Computed values

Compound	Symmetry	System	Theory	Result	expt.
Fe	No. 139	-	DFT (PBE)	cell length a 2.419 angstrom; c-axis lattice parameter 3.677 angstrom	-
clinosafflorite (CoAs2)	-	-	DFT (PBEsol)	atomic volume 15.0 A^3/atom	volume = 15.42 Å³/atom (diffraction)
HfZrTi2N4(100) slab	No. 139	slab thickness = 11.0 Å	SevenNet-l3i5 (machine-learned potential)	specific surface energy 1.42 J m⁻²	-
CuCrSe2	No. 160	Co_Cu, dopant: Co, 14.3%	DFT (PBEsol)	electronic DOS in a window of about ±0.4 eV centered on the Fermi energy 0.362 states/eV per atom; spin polarization P close to the Fermi level 18.13 %; total magnetic moment per cell 22.43 μ_B; maximum spin magnetic moment on a single atom 2.961 μ_B	-